Simulation summary

Calculations on vacancy-ordered double perovskite rubidium hexachlorostannate(IV) with WC yield a mean atomic volume of 27.5 Å³ per atom. Measurements on it find a volume of 28.94 Å³/atom (diffraction).

With RPA@r²SCAN, we obtain for Ta4AlGe (I422) an E_form of -0.30 eV atom⁻¹.

With DFT (PBEsol), we obtain for Pt4Cu3Ag2 (Imm2) (on the lattice of Rh4Cu3Ag2) a DOS within ~0.2 eV of E_F of 0.702 states/eV per atom.

With DFT (PBEsol), we obtain for V2Pd3Pt3 (Pmmm) (remark: without LO-TO splitting) a highest Γ-point phonon frequency of 230 cm-1.

Calculations on K2CdSiS4 (I-42m) with HSE06 hybrid DFT yield a theoretical direct band gap of 3.237 eV.

With DFT (PBEsol), we obtain for KTaO3 (Pm-3m) (started as P4mm) an E − E(Pm-3m) of 0.00 meV per atom, a polycrystalline Poisson's ratio ν (Hill average) of 0.239, a longitudinal acoustic velocity (polycrystalline average) of 7.325 km s⁻¹, a polycrystalline transverse sound velocity of 4.290 km s⁻¹ and a θ_D from elastic constants of 606.9 K. As measured, it has a Poisson's ratio of 0.27 and a Debye temperature of 311 K (single crystal).

With r2SCAN meta-GGA, we obtain for Hg2Cd6S7Se (P3m1) (lattice fixed to that of Pb2Cd6S7Se) a strong-absorption onset (α = 10 μm⁻¹) of 2.455 eV, a R(589 nm) of 20.62 %, a RI at 589 nm of 2.617, an extinction coefficient at 589 nm of 0.325, a RI at 193 nm of 2.525 and an extinction coefficient at 193 nm of 1.283.

Calculations on RbVP2O8 (C2/m) with HSE06 hybrid DFT yield a theoretical direct band gap of 2.373 eV.

Calculations on Hf3Ge2 (P4/mbm) with r2SCAN meta-GGA yield a mean atomic volume of 18.7 Å³ per atom.

Calculations on Pt4S5Te3 (Pm) (+1.5% [100]/[010] shear strain) with rev-vdW-DF2 yield a theoretical energy band gap of 0.00 eV.

Calculations on Cd3SeTe2 (P-3m1) with vdW-DF-C09 yield a mean atomic volume of 25.8 Å³ per atom.

With DFT (PBEsol), we obtain for C12H8AuN5O3 (C2) (remark: doubtful: it includes the strain energy of another functional's geometry) an E_form of 0.02 eV atom⁻¹.

Calculations on MnFePtNi5 (Amm2) (+3% strain along the [100] axis, no transverse cell relaxation) with r2SCAN meta-GGA yield a theoretical energy band gap of 0.00 eV.

With GW (G0W0@r²SCAN), we obtain for Pb2SnS3 (Pmmn) a theoretical energy band gap of 1.21 eV.

Calculations on cadmium monosulfide (I-4m2) (lattice fixed to that of MnS) with SCAN yield a CBM effective mass of 0.17 m_e. Measurements on unstrained CdS (P63mc) find an electron mass of 0.2 m_e (300 K).

With DFT (PBEsol), we obtain for TiCoSi (P-62m) (biaxial ε_∥ = -1.5%, (10-10) plane) a DOS within ~0.2 eV of E_F of 0.749 states/eV per atom, an E_strain of 7.651 meV per atom and a mean biaxial stress (tension positive) of -5.809 GPa.

Calculations on La2Rh3Ag (R-3m) with r²SCAN+D3(BJ)-ATM yield a theoretical energy band gap of 0.00 eV.

Calculations on C6H8N3O5Re (P-1) (P = 2 GPa) with r²SCAN+rVV10 yield a mean atomic volume of 9.0 Å³ per atom. In experiments on C6H8N3O5Re (P-1) at ambient pressure, the volume is 10.56 Å³/atom (292 K, diffraction).

Calculations on Mn3Si (Fm-3m) (+1% biaxial strain in the (001) plane, other dimensions held) with PBEsol+DMFT yield a largest long-lived d-shell local moment in the paramagnetic state of 2.292 μB and a largest equal-time local magnetic moment of any d shell of 2.748 μB.

Calculations on Ga5As2Sb3 (R-3m) with r2SCAN meta-GGA yield a calculated density of 6.595 g/cm3, a mean distance to the closest neighbouring atom of 2.732 Å, a cell parameter a of 3.884 Å, a c-axis length of 49.94 Å and a mean Ga-site bond distance (CN = 6) of 2.797 Å.

With r2SCAN meta-GGA, we obtain for LuOs2Ge2 (I4/mmm) an E_form of -0.37 eV atom⁻¹.

Calculations on Pb2RuTaO6 (P4/mmm) (biaxial ε_∥ = -1%, (110) plane) with DFT (PBEsol) yield a total magnetic moment per atom of 0.09 Bohr magnetons per atom.

With DFT (PBEsol), we obtain for Mg3Sn3S2Te4 (P4mm) a calculated density of 5.268 g/cm3, a mean distance to the closest neighbouring atom of 2.807 Å, a cell parameter a of 4.221 Å, a c-axis length of 17.76 Å and a mean Mg-site bond distance (CN = 6) of 2.984 Å.

Calculations on MnSn6 (Cmcm) with r²SCAN+rVV10 (remark: doubtful: it includes the strain energy of another functional's geometry) yield an E_form of 0.17 eV atom⁻¹.